Simulation summary

Within DFT (r2SCAN), LaPtAsO (P4/nmm) is found to have a ρ of 9.392 g cm⁻³, a mean NN distance of 2.457 Å, an a-axis lattice constant of 4.275 Å, a c lattice constant of 8.223 Å and a ⟨d⟩ from the Pt site to its 4 NNs of 2.497 Å.
MgLa2SiO6 (R-3) was studied in MACE-MPA-0 (machine-learned potential), where its cell volume per atom equals 11 Å³ per atom.
Within DD-RSH-CAM, Fr4SeS5 (Cm) is found to have a calculated smallest valence-to-conduction band gap at the same k-point of 3.374 eV.
Within DFT (PBEsol), RbAgHfF6 (P312) (with the lattice vectors of KAgHfF6) is found to have a softest optical mode frequency at q = 0 (negative if unstable) of -26.80 1/cm, an average electronic part of the relative permittivity of 2.197, an orientationally averaged refractive index in the long-wavelength limit of 1.482 and an optical birefringence (extraordinary minus ordinary) of -0.073.
CsAg2I3 (Immm) was studied in SevenNet-0+D3(BJ) (machine-learned potential), where its cell volume per atom equals 37 Å³ per atom. Experimentally, CsAg2I3 (Pnma) has a volume of 39.52 Å³/atom (diffraction).
Within hybrid DFT (HSE06), B2 NiMn (ε = +4.5% along [111], all other strain components zero) is found to have a softest optical mode frequency at q = 0 (negative if unstable) of 210.9 1/cm.
Within hybrid DFT (HSE06), MgSc2SnN4 (I-42m) is found to have a calculated electronic band gap of 3.2 eV.
In6WO12 (R-3) (+3% biaxial strain in the (0001) plane) was studied in PET-OMAD-S+D3(BJ) (machine-learned potential), where its elastic strain energy equals 16.53 meV atom⁻¹ and its direction-averaged in-plane stress σip (positive for tension) equals 6.850 GPa.
Within PET-OMAD-S (machine-learned potential), BiNbO4 (I41/amd) is found to have a B0 of 117 GPa.
Within Hartree-Fock+SOC, CdAt2 (R-3m) is found to have a calculated electronic band gap of 6.7 eV.
CdHg5S4Te2 (P3m1) (+3% uniaxial strain parallel to [11-20]) was studied in DFT (r2SCAN), where its cell volume per atom equals 29 Å³ per atom.
SbAsN6 (R3) (+1.5% uniaxial strain parallel to [11-20]) was studied in DFT (r2SCAN), where its elastic strain energy equals 0.662 meV atom⁻¹ and its applied uniaxial stress (σ > 0 for tension) equals 1.230 GPa.
Al3PAsSb (C222) was studied in DFT (r2SCAN), where its softest optical mode frequency at q = 0 (negative if unstable) equals 81.29 1/cm, its average κL at 300 K equals 30.87 W/mK and its direction-averaged lattice contribution to the thermal conductivity at 300 K with every element isotopically pure equals 31.39 W/mK.
Within Stillinger-Weber (force field), CdHg3Te3Se (Cm) is found to have an arithmetic mean of the Voigt and Reuss shear moduli of 16.84 GPa, a VRH-averaged elastic modulus E of 44.88 GPa, a highest Gamma-point phonon wavenumber of the calculated cell of 218.5 1/cm, a formation energy referenced to the I-42m phases of CdHg3Se4 and CdHg3Te4 of 4.912 meV atom⁻¹, a Poisson's ratio from the Hill-averaged bulk and shear moduli of 0.332 and a vL (polycrystal) of 2.976 km s⁻¹.
Within AM05, Ti4NbV3Si4 (I-42m) is found to have a DOS near EF (about ±0.4 eV) of 0.621 states/eV per atom.
Within DFT (PBEsol), Ta2Si (I4/mcm) (+2.4% uniaxial strain along [100]) (remark: without LO-TO splitting) is found to have a highest optical phonon frequency at Γ of 443 1/cm.
RuCu8 (I4/mmm) (external pressure of 9 GPa) was studied in DFT (r2SCAN), where its cell volume per atom equals 11 Å³ per atom.
Within DFT-LDA, Ag2CdGeTe2Se2 (C2) (remark: doubtful: the gap is so narrow that the bands may be crossed or inverted) is found to have a calculated electronic band gap of 0.0 eV.
MoRh2 (Cmcm) was studied in SevenNet-l3i5 (machine-learned potential) (remark: without LO-TO splitting), where its highest optical phonon frequency at Γ equals 200 1/cm.
wurtzite BeO (P63mc) (+2.4% uniaxial strain parallel to [1-100]) was studied in DFT (PBEsol), where its calculated electronic band gap equals 7.3 eV. When unstrained BeO (P63mc) is measured, the band gap is 10.5 eV.
Within MS-PBEl, Si4C3Ge (P-43m) (-3% biaxial strain in the (001) plane) is found to have a cell volume per atom of 12 Å³ per atom.
CsRbCu2BrCl3 (Cm) was studied in hybrid DFT (HSE06) (remark: without LO-TO splitting), where its highest optical phonon frequency at Γ equals 219 1/cm.
Sr2Ca4TeSe5 (C2/m) was studied in DFT (r2SCAN), where its harmonic average of the effective mass of holes over crystal directions equals 0.482 m0 and its formation energy referenced to the P-3m1 phases of SrCa2Te3 and SrCa2Se3 equals 11.80 meV atom⁻¹.
Sr2CuInO3S (P4/nmm) (-0.8% biaxial strain in the (001) plane) was studied in SevenNet-0 (machine-learned potential), where its softest optical mode frequency at q = 0 (negative if unstable) equals -63.63 1/cm.
Cs2MgC2O6 (R-3m) was studied in mBJ, where its calculated smallest valence-to-conduction band gap at the same k-point equals 6.295 eV.
LaGe5 (Immm) was studied in DFT (r2SCAN), where its cell volume per atom equals 21 Å³ per atom.
Ti2Ge (P-62m) was studied in optB88-vdW, where its cell volume per atom equals 16 Å³ per atom.
Pb5HgTe6 (C2/m) was studied in DFT-LDA (remark: doubtful: it includes the strain energy of another functional's geometry), where its E_form equals -0.3 eV per atom.
HfSnPt2Se8 (P2/m) (ε = +2.4% along [100], all other strain components zero) was studied in HSE06+D3(BJ), where its calculated smallest valence-to-conduction band gap at the same k-point equals 0.894 eV, its elastic strain energy equals 4.915 meV atom⁻¹ and its applied uniaxial stress (σ > 0 for tension) equals 2.919 GPa.
Within PBEsol+SOC, YCuMnGe2 (I-4m2) (-1.5% uniaxial strain parallel to [110]) is found to have a magnetic moment of 0.6 μB/atom.
Within hybrid DFT (HSE06), MgCdSeTe (R3m) is found to have a calculated electronic band gap of 1.8 eV.
Within GW (G0W0@r²SCAN), Al3Ga2N4P (Imm2) is found to have a calculated electronic band gap of 1.2 eV.